Computed values

According to optPBE-vdW, PtPdTl [C2/m] has a density of states within about 0.2 eV of the Fermi level of 0.353 states/eV per atom. At the PBEsol level, HfNb$_2$Si$_2$C$_5$ [P3m1] shows a density of states within about 0.2 eV of the Fermi level of 0.345 states/eV per atom, a shear modulus (Hill average) of 54.27 GPa, a Young's modulus (Hill average) of 148.9 GPa, an elastic constant C11 of 325.2 GPa, an elastic constant C12 of 107.3 GPa and an elastic constant C13 of 125.8 GPa. At the PBEsol level, MoNi$_4$ [I4/m] shows a resistivity times mean free path, ρλ (along c) of 8.627 10⁻¹⁶ Ω m². According to PBE0, CuInSSe [I2$_1$2$_1$2$_1$] has a calculated smallest direct gap of 1.595 eV. As measured, CuInSSe (alloy, I-42d) has a band gap of 1.2 eV. According to PBEsol, InGa$_3$TiSb$_5$ [R3m] has a calculated band gap of 0.0 eV. At the r2SCANh level, CdIn2TeSSe2 [P1] shows a calculated band gap of 1.8 eV. According to r2SCAN+rVV10+SOC, CdHg$_6$S$_7$ [R3m] (remark: doubtful: it includes the strain energy of another functional's geometry) has an energy of formation of -0.4 eV/atom. At the r2SCAN level, ScCo$_3$B$_2$ [P6/mmm] shows a lattice constant a of 4.880 Å, a lattice constant c of 2.915 Å, a density of 6.721 g/cm³, a mean distance to the nearest neighbour of 2.159 Å and a mean distance from Co to its 4 nearest neighbours of 2.027 Å. In experiments on it, a = 4.864 Å (298 K). According to r2SCAN, Mg$_4$GeTe$_3$S$_2$ [Cm] (constrained to the Mg$_4$GeSe$_3$S$_2$ lattice) (remark: without LO-TO splitting) has a top optical phonon of 352 cm-1. At the PET-MAD-S 1.6 (machine-learned potential) level, Au3NbTe4 [P-43m] shows a shear modulus (Hill average) of 15.08 GPa, a Young's modulus (Hill average) of 39.45 GPa, an elastic constant C11 of 62.90 GPa, an elastic constant C12 of 19.96 GPa, an elastic constant C44 of 11.86 GPa and a Poisson's ratio (Hill average) of 0.308. According to SCAN, SrNiBr$_6$ [R$\bar{3}$m] has a volume of 30 Å³/atom. At the PBEsol level, BaLaZnNbO6 [P1] (remark: doubtful) shows a mean electron mass of 2.00 m_e. At the vdW-DF-cx level, RbScGeBr$_6$ [P312] shows a volume of 35 Å³/atom. According to PBEsol, AgY$_2$Sc [P4/mmm] (remark: without LO-TO splitting) has a top optical phonon of 178 cm-1. At the r2SCAN level, Bi$_2$ScAlO$_6$ [R3] (biaxially strained by +1.5% in the (0001) plane) shows a lattice constant a of 5.646 Å, a lattice constant c of 13.84 Å, a density of 7.637 g/cm³, a mean distance to the nearest neighbour of 2.016 Å, a shortest distance from Al to its first shell of neighbours of 1.905 Å and a longest distance from Al to its first shell of neighbours of 1.994 Å. At the r2SCAN level, ZnTi [P4/nmm] shows a density of states within about 0.2 eV of the Fermi level of 0.817 states/eV per atom, a mean Fermi velocity of 2.802 10⁵ m/s, a Drude plasma energy (mean over directions) of 4.063 eV, a Drude plasma energy (in the basal plane) of 4.502 eV, a Drude plasma energy (along c) of 2.998 eV and a resistivity times mean free path, ρλ (mean over directions) of 11.16 10⁻¹⁶ Ω m². According to PET-MAD-S 1.6 (machine-learned potential), Ag$_3$Tl$_3$Te$_4$Se$_2$ [C2/m] has an energy of formation of -0.2 eV/atom. According to HSE06, BaCdGe [P6$_3$/mmc] has a density of states within about 0.2 eV of the Fermi level of 0.091 states/eV per atom. At the r2SCAN level, Y$_2$Cu$_2$Sn [Cmmm] shows a density of states within about 0.2 eV of the Fermi level of 0.658 states/eV per atom, a shear modulus (Hill average) of 33.08 GPa, a Young's modulus (Hill average) of 87.02 GPa, a Poisson's ratio (Hill average) of 0.315, a longitudinal speed of sound in a polycrystal of 4.303 km/s and a transverse speed of sound in a polycrystal of 2.235 km/s. At the WC level, MgHf$_2$Sn [P4/mmm] shows a density of states within about 0.2 eV of the Fermi level of 0.780 states/eV per atom and a mean Fermi velocity of 4.358 10⁵ m/s. According to r2SCAN+D3(BJ), TeSe$_2$ [R$\bar{3}$m] (under uniaxial strain of +1% in the [1$\bar{1}$00] direction) has a lowest optical phonon at the zone centre (negative if imaginary) of 71.84 cm⁻¹. According to AFQMC, CsH2N [Cm] has a cohesive energy of 2.964 eV/atom. According to LDA, BaSbAs [Amm2] (P = 3 GPa) (remark: doubtful) has a density of states within about 0.2 eV of the Fermi level of 0.321 states/eV per atom. At the r2SCAN level, W$_3$VN$_4$ [Pm] shows a mean distance from the V site to its 4 nearest neighbours of 1.916 Å.